Simulation summary

orthorhombic distrontium silicide by r²SCAN → volume 33.4 Å³/atom; vs observed: volume = 33.35 Å³/atom (diffraction)